DFT results

NaV2O4 (P2/m)
functional: r²SCAN
formation energy: -2.51 eV per atom

BaMnAs2 (Pmm2)
functional: r²SCAN
net magnetic moment: 0.00 μB per atom

WMn (Pm-3m)
functional: PBE
density: 14.63 g/cm³
energy above competing phases: 193 meV/atom
cohesive energy: 6.01 eV/atom
states at Fermi level: 1.24 per eV per atom

Zn(NH2)2 (I-42d)
functional: PBE
density: 2.20 g/cm³
energy above competing phases: -48 meV/atom
cohesive energy: 3.26 eV/atom
experiment: Zn(NH2)2 (amorphous): density = 2.13 g/cm³ (298 K)

Li4WO5 (P-1)
functional: r²SCAN
density: 5.47 g/cm³
energy above competing phases: -48 meV/atom
cohesive energy: 5.24 eV/atom

aragonite-type PrBO3
functional: r²SCAN
formation energy: -3.28 eV per atom

Li2CuF4 (C2/c)
functional: r²SCAN
density: 3.53 g/cm³
energy above competing phases: 6 meV/atom
cohesive energy: 4.10 eV/atom

CaNi(SeO3)2 (P2_1/c)
functional: r2SCAN+U
calculated least direct gap: 3.73 eV

Cu2ScSnSe4 (Pm), no spin
functional: r²SCAN
density: 5.61 g/cm³
cohesive energy: 3.92 eV/atom
states at Fermi level: 0.318 per eV per atom

YPtGe (Pnma)
functional: PBE
net magnetic moment: 0.00 μB per atom

BaSrOI2 (Ima2)
functional: r2SCAN+rVV10
formation energy: -2.46 eV per atom

LaTeBr (Pnma)
functional: HSE06
calculated band gap: 1.35 eV

CuNiGa4S8 (P1)
functional: r²SCAN
formation energy: -0.67 eV per atom

IrNbI7 (C2/m)
functional: the learned potential PET-MAD, at its own relaxed structure and not DFT's
volume in a learned potential, at its own relaxed structure: 34.46 Å³ per atom
formation energy in a learned potential, at its own relaxed structures: -0.376 eV per atom
energy above rivals in a learned potential, at its own relaxed structures: 57 meV per atom

Li7Mn2Fe7O16 (P1)
functional: r²SCAN
net magnetic moment: 0.16 μB per atom

EuY2Pt2 (R-3)
functional: r²SCAN
volume: 24.9 Å³ per atom

BiCuO3 (R3c), spins: c
functional: r2SCAN with spin-orbit coupling
inversion energy by r2SCAN (negative if inverted): 0.52 eV

KNiFeF6 (Pmmm)
functional: r2SCAN+U
formation energy: -2.63 eV per atom

LiVRe2O6 (R3)
functional: r2SCAN+U
volume: 10.3 Å³ per atom

LaScSe3 (Pnma), gap: HSE06, wavelength: 589, thickness: 500
functional: r2SCAN with independent particles and HSE06's gap, at 589 nm
refractive index at 589 nm, if that lies below the direct gap: 3.09
birefringence at 589 nm, if that lies below the direct gap: 0.120

BaCl2 (Fm-3m)
functional: r2SCAN+U
net magnetic moment: 0.00 μB per atom

ZrNiSi (P-62m)
functional: PBE
volume: 15.1 Å³ per atom

wurtzite CdSe
functional: HSEsol
calculated least direct gap: 1.48 eV
density: 5.68 g/cm³
energy above competing phases: -396 meV/atom
experiment: band gap = 1.7 eV (hexagonal), density = 5.655 g/cm³ (hexagonal, single crystal, 298 K)

pilsenite (Bi4Te3) (R-3m)
functional: r2SCAN+D4
volume: 36.0 Å³ per atom
experiment: volume = 34.22 Å³/atom (diffraction)